cadmium(II) iodide, sulfur substitutional on iodine in a sheet, 1 of 24 replaced; HSE; calculated widest gap near the Fermi level: 2.195 eV; calculated gap between filled and empty levels: 1.246 eV; net spin moment of the cell: 1 μB; largest spin moment on one atom: 0.484 μB
zircon lutetium orthovanadate; MGGAC; calculated widest gap near the Fermi level: 3.550 eV; calculated gap between filled and empty levels: 3.550 eV [measured: band gap = 3.87 eV (luminescence excitation spectra)]
BaScCuSe₃ in Cmcm, #63, lead substitutional on copper, 25% Pb-doped; r²SCAN; calculated widest gap near the Fermi level: 0.880 eV; calculated gap between filled and empty levels: 0.000 eV
β-yttrium pyrosilicate in C2/m, #12, manganese substitutional on silicon, 1 of 6 replaced; r²SCAN-L (remark: doubtful); calculated widest gap near the Fermi level: 0.873 eV
CZTSe in I-42m, #121; r²SCAN0 (remark: doubtful); calculated widest gap near the Fermi level: 1.465 eV [measured: Cu2ZnSnSe4 (I-4): band gap = 1.0 eV (direct)]
MgZn3O4 in Pmc21; LDA; calculated widest gap near the Fermi level: 1.164 eV; calculated gap between filled and empty levels: 1.164 eV [measured: Mg0.25Zn0.75O (alloy, wurtzite, P63mc): band gap = 3.8 eV (film, 300 K, optical absorption)]
ordered Sn₀.₂₅Ge₀.₇₅O₂ in C2, #5, boron substitutional on germanium (site 2 of 2), 1 of 6 replaced; MVS; calculated widest gap near the Fermi level: 3.419 eV; calculated gap between filled and empty levels: 0.619 eV
Ba₆Ni₅O₁₅ in R32, #155, iron substitutional on nickel (site 3 of 3), 1 of 5 replaced; sX-LDA (remark: doubtful); calculated widest gap near the Fermi level: 2.449 eV; calculated gap between filled and empty levels: 0.453 eV; net spin moment of the cell: 4 μB; largest spin moment on one atom: 4.114 μB
orthorhombic silicon diselenide in Ibam, #72, palladium substitutional on silicon, 1 of 16 replaced; HISS (remark: doubtful); calculated widest gap near the Fermi level: 1.502 eV [measured: undoped SiSe2 (phase not stated): band gap = 2.4 eV]
PbCd3SSe3 in Pmm2; r²SCAN+rVV10; calculated widest gap near the Fermi level: 1.132 eV; calculated gap between filled and empty levels: 1.132 eV
perovskite strontium stannate in Pnma, #62, barium substitutional on strontium, 1 of 8 replaced; HISS (remark: doubtful: the cell isn't fully relaxed); calculated widest gap near the Fermi level: 4.733 eV; calculated gap between filled and empty levels: 4.733 eV [measured: undoped SrSnO3 (Pnma): band gap = 4.16 eV]
CuAl₃P₂Se₂ in P-4m2, #115; HSE; calculated widest gap near the Fermi level: 1.916 eV; calculated gap between filled and empty levels: 1.916 eV
Li₂MgCdBi₂ in P-4m2, #115; HISS; calculated widest gap near the Fermi level: 0.632 eV; calculated gap between filled and empty levels: 0.632 eV
thortveitite-type indium disilicate, bromine substitutional on oxygen (site 3 of 3), 1 of 28 replaced; HSE (remark: doubtful: the cell isn't fully relaxed); calculated widest gap near the Fermi level: 4.075 eV; calculated gap between filled and empty levels: 0.000 eV
rhombohedral LaGaO3 in R-3c, V substituting for La, 1 in 6; r²SCAN+SOC; calculated widest gap near the Fermi level: 1.241 eV; calculated gap between filled and empty levels: 0.952 eV [measured: undoped LaGaO3 (Pnma): band gap = 4.4 eV]
3R-silver aluminum oxide, rhodium substitutional on aluminum, 1 of 13 replaced; B1WC; calculated widest gap near the Fermi level: 2.475 eV; calculated gap between filled and empty levels: 2.475 eV [measured: undoped AgAlO2 (3-layer polytype, R-3m): band gap = 3.2 eV (powder, diffuse reflectance)]